First-principles data

Task: estimate the r2SCAN+D3(BJ) result for monoclinic vanadium zinc bromide (VZnBr4) in C2/m (using the VCdBr4 cell parameters).
Answer: largest spin moment on one atom 2.701 μB

Task: estimate the PET-MAD-S 1.6 (machine-learned potential) result for In6AlAs6Sb in R3m (at 4 GPa).
Answer: lowest optical phonon at the zone centre (negative if imaginary) 22.02 cm⁻¹

Q: What does mBJ give for monoclinic lanthanum yttrium oxide (LaY3O8) in Cm?
A: The mean electron effective mass is 1.34 electron masses.

Task: estimate the PBEsol result for orthorhombic Ba-Au-Cu compound Ba2AuCu in Amm2.
Answer: volume 31.4 Å³ per atom

Q: What does r2SCAN+D3(BJ) give for monoclinic copper germanium sulphide in Cc (+1.6% axial strain in the [001] direction)?
A: The theoretical band gap is 0.46 eV.
Experiment gives unstrained Cu2GeS3 (Cc) a band gap of 1.59 eV (exciton photoluminescence).

Task: estimate the HSE06+BSE result for zinc-blende beryllium monoxide (biaxial ε∥ = +1%, (110) plane).
Answer: binding energy of the lowest direct exciton 0.618 eV, energy of the lowest bright exciton 8.602 eV and refractive index at 589 nm with excitons 1.824
Measurements on unstrained BeO (hexagonal, P63mc) find a refractive index of 1.72 (at 589 nm). Measurements on unstrained BeO (wurtzite, P63mc) find an exciton binding energy of 175 meV.

Q: What does PBEsol give for tetragonal Zr-Ag-Ga compound ZrAgGa2 in P4/mmm?
A: The resistivity at 300 K is 15.7 μΩ cm.

Q: What does r2SCAN+SOC give for monoclinic ordered In0.5GaAl0.5NAs in Pm (at 2 GPa)?
A: The theoretical band gap is 0.00 eV.

Task: estimate the PBEsol result for tetragonal Al2AsGaN2 in I-4m2.
Answer: resistivity at 300 K 54.5 μΩ cm

Q: What does HSE06 give for monoclinic ordered Cd0.25Hg0.75Se0.5S0.25Te0.25 in Cm (remark: doubtful: the gap is so narrow that the bands may be inverted)?
A: The hole mass (harmonic mean over directions) is 0.080 m_e.

Task: estimate the r2SCAN result for orthorhombic V-Ru-Pt-Pd compound VRuPtPd in Pmmm.
Answer: formation energy -0.27 eV per atom

Task: estimate the SevenNet-0+D3(BJ) (machine-learned potential) result for monoclinic FGaSe in P21/m.
Answer: formation energy -1.39 eV per atom